Simulation summary

[DFT (PBE)] face-centered cubic ruthenium: density of electronic states g(E) within roughly 0.2 eV on either side of the Fermi level = 1.114 states/eV per atom, average electron speed at the Fermi level = 6.648 10⁵ m/s, isotropic shear modulus μ (Hill approximation) = 183.2 GPa, isotropic Young's modulus in the Voigt–Reuss–Hill (VRH) scheme = 458.2 GPa, C11 = 468.2 GPa, C12 = 225.4 GPa; vs expt.: Ru (P63/mmc): shear modulus 191.1 GPa (single crystal, Hill average of measured single-crystal constants), Young's modulus 414 GPa (annealed)
[revPBE] VMo2TaC4 (R3m), under biaxial strain of -4.5% in the (10-10) plane, other dimensions fixed: density of electronic states g(E) within roughly 0.2 eV on either side of the Fermi level = 0.480 states/eV per atom
[DFT (PBEsol)] LiDyPd4 (F-43m), under biaxial strain of -2.25% in the (001) plane, other dimensions fixed: density of electronic states g(E) within roughly 0.2 eV on either side of the Fermi level = 3.178 states/eV per atom, DOS spin polarization near E_F = -81.65 %, maximum local spin moment = 4.673 μ_B, ΔE vs. the undeformed cell = 13.76 meV per atom, average in-plane normal stress (+ tensile, − compressive) = -6.553 GPa
[DFT (PBEsol)] CaMnBi2 (P4/nmm), under biaxial strain of +3.6% in the (100) plane, other dimensions fixed: density of electronic states g(E) within roughly 0.2 eV on either side of the Fermi level = 0.335 states/eV per atom, maximum local spin moment = 3.740 μ_B, average in-plane normal stress (+ tensile, − compressive) = 2.741 GPa; vs expt.: unstrained CaMnBi2 (P4/nmm): ordered moment 3.73 μB (for Mn, 10 K, neutron powder diffraction)
[DFT-LDA] Hf3WC4 (Pm-3m): density of electronic states g(E) within roughly 0.2 eV on either side of the Fermi level = 0.298 states/eV per atom
[RPBE] ordered ReS1.5Se0.5, nanosheet: density of electronic states g(E) within roughly 0.2 eV on either side of the Fermi level = 0.256 states/eV per atom
[DFT (PBE)] Zr4MgGeC2 (P-6m2): density of electronic states g(E) within roughly 0.2 eV on either side of the Fermi level = 0.578 states/eV per atom
[rev-vdW-DF2] Pb2FeN2 (I4/mmm): density of electronic states g(E) within roughly 0.2 eV on either side of the Fermi level = 0.517 states/eV per atom, maximum local spin moment = 2.980 μ_B